Calculated properties

A sheet of 3R-NbS2 (R3m) (3 layers) was studied in PBE+D3(BJ), where its calculated band gap E_g equals 0.0 eV. In the lab, bulk NbS2 (P63/mmc) shows a band gap of 0 eV (a metal, no gap).
MnNi2 (I4/mmm) was studied in MEAM (force field) (remark: doubtful: it relaxed to a cell whose proportions differ from the given one's by over 8%), where its mean atomic volume equals 11 Å^3/atom.
Within PBEsol, a (010)-oriented YSc2In2N5 surface (Immm) (4.7 Å film) is found to have an EA of 2.4 eV.
a (100)-oriented LaScSb surface (I4/mmm) (9.0 Å film) was studied in PBE, where its N(E) within ~0.2 eV of E_F equals 1.469 states/eV per atom.
Within PET-OMat-S (machine-learned potential), Cs2CaZnBr6 (Fm-3m) is found to have a mean atomic volume of 34 Å^3/atom.
Within MACE-MPA-0 (machine-learned potential), a (010)-oriented potassium bisulfide surface (P21/m) (4.9 Å film) is found to have a surface energy γ of 0.2 J m⁻².
antiperovskite Ca3PbO (Pm-3m) was studied in r2SCAN, where its unit-cell parameter a equals 4.846 Å. As measured, it has a = 4.847 Å (antiperovskite).
Fe substituting for Co in TaCo2 (Fd-3m) (1 in 16) was studied in PBEsol, where its unit-cell parameter a equals 6.643 Å, its mean distance between the dopant and its 6 nearest neighbours equals 2.336 Å and its change in cell volume per atom equals 0.220 %.
An O-on-N substitution (next to 2 Ti and 4 Zr) in Zr4TiCN4 (Immm) (25% O) was studied in r2SCAN, where its N(E) within ~0.4 eV of E_F equals 0.399 states/eV per atom.
Within r2SCAN, a neutral vacancy on the Al sublattice (site 7 of 8) in Ti3MoAl8 (Imm2) (24-atom cell, from the pure elements) (remark: doubtful: it includes the strain energy of another functional's geometry) is found to have an E_form of 1.7 eV.
Within r2SCAN, the (101) surface of Th2Ag (I4/mcm) (9.1 Å film) is found to have a mean nearest-neighbour (NN) spacing of 3.082 Å, a slab thickness between the outermost nuclei of 7.312 Å and a shortest interatomic distance d_min of 2.831 Å.
Within PBEsol+D3, an isolated sheet of In5GaTe3Se3 (Cm) (2 layers) (remark: doubtful) is found to have an IP of 5.3 eV.
A neutral Mo vacancy in Ti3MoAl2N2 (P3m1) (32-atom cell) was studied in PBE, where its mean outward relaxation of the nearest neighbours around the defect equals -0.033 Å and its max. displacement of host atoms equals 0.074 Å.
A15 triniobium aluminide was studied in PBEsol, where its heat of formation equals -0.2 eV atom⁻¹. Experiment gives it a formation enthalpy of -77 kJ/mol, or -0.2 eV/atom (powder, 298 K, Knudsen effusion vapour pressure).
The (11-20) surface of GaAlNP (P3m1) (7.0 Å film) was studied in PBEsol+D3, where its calculated E_g^dir equals 1.088 eV.
Within rev-vdW-DF2, a (11-20)-oriented AlBN2 surface (R3m) (5.7 Å film) is found to have an EA of 3.0 eV.
Within PBEsol, InGa4P5 (Cm) is found to have an incompressibility of 81 GPa.
Within PBE+D3, a (110)-oriented bcc indium metal surface (13.5 Å film) is found to have a N(E) within ~0.2 eV of E_F of 0.529 states/eV per atom.
An isolated sheet of SnGeSe4 (P2/m) (2 layers) was studied in PBE+D3(BJ), where its EA equals 5.9 eV.
Within r2SCAN+rVV10, an isolated sheet of 6H-cadmium(II) iodide (P-3m1) (1 layer) is found to have an IP of 6.6 eV.
The neutral O self-interstitial in rutile stannic oxide (under +3% of biaxial strain in the (001) plane, 24-atom cell) was studied in HSE06@PBE, where its calculated largest eigenvalue gap in the neighborhood of the Fermi level equals 2.141 eV and its calculated E_LUMO − E_HOMO equals 2.141 eV. As measured, undoped SnO2 (rutile, P42/mnm) has a band gap of 3.54 eV (298 K, direct).
Within PBE, a (001)-oriented Ti5Te4 surface (I4/m) (7.4 Å film) is found to have a mean nearest-neighbour (NN) spacing of 2.732 Å, a slab thickness between the outermost nuclei of 6.103 Å and a shortest interatomic distance d_min of 2.688 Å.
An Al-on-Cd substitution in cadmium thiochromite (I41/amd) (1 in 4) was studied in optB88-vdW (remark: doubtful: the moment doesn't fit the electron count, so bands are partly filled on this k-mesh), where its cell spin magnetic moment equals 24 μB and its largest local magnetic moment (spin contribution) equals 3.050 μB.
Within r2SCAN, a (11-20)-oriented indium gallium zinc oxide surface (R3m) (5.0 Å film) (remark: doubtful: the cell's symmetry or starting geometry may have kept it from a lower structure) is found to have an IP of 6.0 eV.
Within LDA, a (110)-oriented niobium metal surface (Im-3m) (11.7 Å film) is found to have an electron work function of 4.8 eV. In the lab, the (110) surface of Nb (Im-3m) shows a work function of 4.63 eV ((110) face).
Within PBEsol, an Au-on-Fe substitution in Ti2MnFe (P4/mmm) (under +1.5% of biaxial strain in the (001) plane, 1 in 8) is found to have a N(E) within ~0.4 eV of E_F of 0.711 states/eV per atom, a spin polarisation of the electronic states near the Fermi level of -25.42 %, a cell spin magnetic moment of 3.04 μB and a largest local magnetic moment (spin contribution) of 0.691 μB.
Within PET-OMAD-S (machine-learned potential), a neutral vacancy on the Se sublattice in Cd4S3Se (P-43m) (32-atom cell, from the pure elements) is found to have an E_form of 2.7 eV.
TaW (Cmmm) was studied in PBEsol, where its heat of formation equals -0.1 eV atom⁻¹.
Hf substituting for Sc (site 1 of 2) in YSc2InN4 (I-4m2) (1 in 8) was studied in PW91 (remark: doubtful: it includes the strain energy of another functional's geometry), where its ΔE_sub equals 0.2 eV.
Sb substituting for Se in PdSe2 (Pa-3) (1 in 16) was studied in PBE, where its ΔE_sub equals -0.4 eV.
Within LDA, an isolated sheet of α-molybdic oxide (1 layer) is found to have an IP of 8.6 eV. When MoO3 (Pnma) is measured, the ionisation energy is 9.5 eV.
RuNiSi4 (C2/m) was studied in PBE, where its shortest interatomic distance d_min equals 2.298 Å.